Computed values

Compound & Space group & System & lab value & Method & Remark & Result \\
\hline
monoclinic Hf₂ZrSe₃Te₃ & Cm, monoclinic & - & - & PBE+D3(BJ) & - & average interlayer distance d 6.396 angstrom \\
orthorhombic Mg₃ZnS₃O & Amm2, orthorhombic & - & - & SevenNet-0 (machine-learned potential) & - & cell volume per atom 17.1 Å³ per atom \\
2H-ZnS & - & - & band gap = 3.91 eV (2H, 2 K, gap at Gamma) & GLLB-SC & - & theoretical band-gap energy 3.56 eV \\
antifluorite Na₂Se(110) & - & 14.5 Å film & - & HSE06@PBE & - & theoretical band-gap energy 2.85 eV \\
rhombohedral Sn₄GeSeTe₄ & R3m, rhombohedral & - & - & DFT (PBE) & - & E_f -0.27 eV per atom \\
Ga2TeSe & R3m & sheet, 2 layers & - & r2SCAN+D3(BJ) & doubtful & CBM depth below vacuum 4.47 eV \\
SnCdTe2 & R-3m & - & - & DFT (PBEsol) & - & cell volume per atom 28.9 Å³ per atom \\
hexagonal LaPd₅ & P6/mmm, hexagonal & V_La⁰, 36-atom cell & - & rev-vdW-DF2 & - & density of states within about 0.4 eV of the Fermi energy 0.805 states/eV per atom \\
InGaAl2O6 & Cm & neutral Al vacancy (6-fold site), 30-atom cell, from the pure elements & - & DFT (r2SCAN) & doubtful: it includes the strain energy of another functional's geometry & formation energy E_f 12.38 eV \\
monoclinic Cs₃RbGa₄S₈ & C2, monoclinic & - & - & DFT (r2SCAN) & - & cell volume per atom 30.9 Å³ per atom \\
rhombohedral ordered Cd₀.₇₅Hg₀.₂₅Te & R3m, rhombohedral & Bi_Te (site 4 of 4), 1 in 16 & - & r2SCAN+rVV10 & doubtful: the moment doesn't fit the electron count, so bands are partly filled on this k-mesh & net magnetic moment of the simulation cell (spin only) 0.555 Bohr magnetons; maximum local spin moment 0.170 Bohr magnetons \\
monoclinic PbSnI₄ & P2/m, monoclinic & - & - & PBEsol+D3 & - & theoretical band-gap energy 1.78 eV \\
2H-ScCuO2 & P63/mmc & neutral O vacancy, 32-atom cell, from the pure elements & - & SevenNet-l3i5 (machine-learned potential) & - & formation energy E_f 5.37 eV \\
tetragonal BiAsO₄(001) & I4₁/a, tetragonal & 5.9 Å film & - & DFT (PBE) & - & ionization potential 7.26 eV \\
rhombohedral GaBP₂ & R3m, rhombohedral & - & - & PBE0@PBE & - & theoretical band-gap energy 1.88 eV \\
monoclinic ordered MoS₁.₅Te₀.₅ & Cm, monoclinic & atomically thin sheet, 2 layers & - & HSE06@PBE & doubtful & CBM depth below vacuum 5.01 eV \\
tetragonal Zn₂CdSb₂P₄ & P-42m, tetragonal & - & - & RPBE & - & cell volume per atom 25.8 Å³ per atom \\
orthorhombic PtNiGe₂ & Pmc2₁, orthorhombic & - & - & SevenNet-0 (machine-learned potential) & - & cell volume per atom 15.2 Å³ per atom \\
trigonal Zn₂HgSeTe₂ & P3m1, trigonal & - & - & mBJ & - & theoretical widest band gap in the vicinity of the Fermi level 0.912 eV; theoretical HOMO-LUMO energy gap ΔE_HL 0.912 eV \\
Hf2Ru2AsP & P-6 & - & - & DFT (PBE) & - & density of states within about 0.4 eV of the Fermi energy 0.470 states/eV per atom \\
cubic Sr₂ZrTiO₆ & Fm-3m, cubic & - & - & PBE0 & doubtful: it includes the strain energy of another functional's geometry & mixing energy relative to SrTiO₃ and SrZrO₃ in the Pm-3m structure 0.057 meV per atom \\
triclinic SrCa₃Pd₄In₂ & P1, triclinic & - & - & DFT (PBEsol) & - & density of states within about 0.4 eV of the Fermi energy 0.443 states/eV per atom; mixing energy relative to Sr₂Pd₂In and Ca₂Pd₂In in the C2/c structure 5.556 meV per atom \\
monoclinic ZrSnS₄ & P2/m, monoclinic & atomically thin sheet, 1 layer & - & PBE+D3(BJ) & - & CBM depth below vacuum 6.24 eV \\
CoNiCu2 & Pmmm & (110) surface, 4.1 Å film & - & DFT (r2SCAN) & - & WF 4.90 eV \\
marcasite CrSb₂ & - & - & ordered moment = 1.9 μB (orthorhombic marcasite, for Cr, neutron diffraction) & DFT (r2SCAN) & not the ground state & density of states within about 0.2 eV of the Fermi energy 0.248 states/eV per atom; spin polarization near the Fermi level -23.17 %; maximum local spin moment 3.154 Bohr magnetons \\
tetragonal VTaC₂ & P4/mmm, tetragonal & - & - & DFT (PBEsol) & without LO-TO splitting & highest Γ-point phonon frequency 700 cm⁻¹ \\
zinc-blende HgSe(110) & F-43m, cubic & 4.3 Å film & bulk HgSe (F-43m): band gap = 0.0 eV (zero-gap material) & DFT (PBEsol) & - & theoretical band-gap energy 1.12 eV \\
rutile WO₂(001) & P4₂/mnm, tetragonal & 4.0 Å film & - & DFT (PBE) & doubtful: it includes the strain energy of another functional's geometry & γ_surf 1.71 J/m^2 \\
rhombohedral NiS(11-20) & - & 4.7 Å film & - & DFT (r2SCAN) & - & density of states within about 0.2 eV of the Fermi energy 0.686 states/eV per atom \\
tetragonal WIrO₄(100) & P-42₁m, tetragonal & 6.9 Å film & - & CHGNet 0.3.0 (machine-learned potential) & - & γ_surf 0.88 J/m^2 \\
VSi2 & P3112 & Bi substituting for Si, 1 in 18 & - & DFT-LDA & - & density of states within about 0.4 eV of the Fermi energy 0.480 states/eV per atom \\
monoclinic W₂MoS₃Se₃ & Cm, monoclinic & atomically thin sheet, 1 layer & - & r2SCAN+rVV10 & doubtful & CBM depth below vacuum 3.93 eV \\